Simulation summary

| Formula | Space group | Case | Method | Result | experiment |
|---|---|---|---|---|---|
| Cs4(CN)I3 | Cm | - | r²SCAN, harmonic | r2SCAN frequency of the lowest optical mode at Γ (negative values denote imaginary frequencies) 28 cm^-1; r2SCAN wavenumber of the highest optical mode at Γ excluding the non-analytical term 2121 cm^-1; ω_min at cell-doubling q-points (r2SCAN, negative if imaginary) 13 cm^-1; softest unstable phonon frequency calculated with the r2SCAN functional (negative, or 0 if there is none) 0 cm^-1; highest r2SCAN phonon frequency 2122 cm^-1; average phonon frequency (r2SCAN) 136 cm^-1 | - |
| Y3ThFe6Rh2Ge8 | Cm | double counting: fixed, bands: r2scan, kelvin: 600 | r²SCAN+DMFT at 600 K with a fixed double counting | magnetic-ion share of the DMFT DOS at the gap edge where that share is smaller (0 if gapless or if a wide band sets the gap) 0.00 % | - |
| Ca₅P₃ | P6₃/mcm | - | r²SCAN+rVV10 | ρ 2.50 g/cc; signed distance to the hull of all other phases (positive above) -31 meV per atom; cohesive energy 4.01 eV per atom; D(E_F) 0.05 per eV per atom | - |
| Sc₂Sr₂Se₅ | Cmc2₁ | - | DFT-r2SCAN | atomic volume 26.9 Å3/atom | - |
| InMn₂C | P6₃/mmc | double counting: fixed, bands: r2scan, kelvin: 600 | r²SCAN+DMFT at 600 K with a fixed double counting, paramagnetic | band gap of the paramagnetic state from DMFT 0.0 eV; long-time local moment from DMFT 1.55 μ_B; DMFT instantaneous local magnetic moment 2.45 μ_B | - |
| Al₄Fe₅ | I4/mmm | - | DFT-r2SCAN | atomic volume 12.9 Å3/atom | - |
| PdLi₂ | Fm3̄m | - | DFT-r2SCAN | atomic volume 17.6 Å3/atom | PdLi2 (P6/mmm): volume 14.09 Å³/atom (diffraction) |
| Sc₄FeMn₃Cu₄Lu₄O₂₀ | Pm | - | r²SCAN+U | atomic volume 12.5 Å3/atom | - |
| V6InSn | Amm2 | - | DFT-r2SCAN | formation energy -0.08 eV per atom | - |
| MoP2S2 | P3m1 | - | r²SCAN+rVV10 | incompressibility 45 GPa | - |
| CON₂S₂ | C2/c | - | HSE06+D3 | calculated band-gap energy 1.70 eV | - |
| Al₃YO₆ | Pc | - | DFT-r2SCAN | incompressibility 166 GPa | - |